First-principles data

- CsRbCoH5 [P21/m]: hybrid DFT (HSE06) theoretical Eg 3.22 eV
- rhombohedral MoS2: r²SCAN+D4 theoretical Eg 1.03 eV
- KReO4 [I41/a, No. 88]: hybrid DFT (HSE06) theoretical Eg 5.65 eV
- NaIrPbH6 [P3m1, No. 156]: DD-r²SCANH with spin-orbit coupling theoretical Eg 3.21 eV
- AcRh3Ga2 [P6/mmm]: r²SCAN+rVV10 theoretical Eg 0.00 eV
- YCuSe2 [P3m1]: DD-r²SCANH with spin-orbit coupling theoretical Eg 1.94 eV
- LiAlH4 [I41/a, No. 88]: hybrid DFT (HSE06) theoretical Eg 5.03 eV
- BiBr2F [Immm]: an optimally tuned hybrid with spin-orbit coupling theoretical Eg 3.39 eV
- half-Heusler LiMgBi [F-43m, No. 216]: hybrid DFT (HSE06) theoretical Eg 1.12 eV; vs experimental value: band gap = 0.4 eV (antifluorite type)
- LiSiBO4 [I-4]: hybrid DFT (HSE06) theoretical Eg 8.64 eV
- Th2O3Se [P4/nmm, No. 129]: hybrid DFT (HSE06) theoretical Eg 2.07 eV
- Cs2HgPdI6 [I4/mmm, No. 139]: hybrid DFT (HSE06) theoretical Eg 1.56 eV
- BiScSe2 [R-3m, No. 166]: r²SCAN+rVV10 theoretical Eg 0.00 eV
- ThOsP [P4/nmm, No. 129]: DFT (r2SCAN) theoretical Eg 0.00 eV
- Cs2PbSe2 [Pm, No. 6]: DFT (r2SCAN) theoretical Eg 1.36 eV
- Li3YBr4Cl2 [C2, No. 5]: hybrid DFT (HSE06) theoretical Eg 5.31 eV
- Rb2(NO2)Cl [Pmc21, No. 26]: DD-RSH-CAM with spin-orbit coupling theoretical Eg 7.71 eV
- Li2BaSnSe4 [I-42m, No. 121]: GW (G0W0@r²SCAN) theoretical Eg 3.30 eV; vs experimental value: band gap = 2.18 eV (tetragonal)
- Na3SF [Pm-3m, No. 221]: an optimally tuned hybrid theoretical Eg 5.62 eV
- pyrite-type RuTe2: hybrid DFT (HSE06) theoretical Eg 0.74 eV; vs experimental value: band gap = 0.39 eV (single crystal, optical absorption)
- AgCd(NO2)3 [R3, No. 146]: hybrid DFT (HSE06) theoretical Eg 4.40 eV
- W3O6(BO3)2 [Cm, No. 8]: hybrid DFT (HSE06) theoretical Eg 3.79 eV
- Rb2LiVO4 [Cmc21, No. 36]: hybrid DFT (HSE06) theoretical Eg 5.64 eV; vs experimental value: band gap = 3.8 eV (orthorhombic Cmc21, powder, UV-vis-NIR diffuse reflectance)
- MgMnHf2N4 [I-4m2, No. 119]: DFT (r2SCAN) theoretical Eg 0.00 eV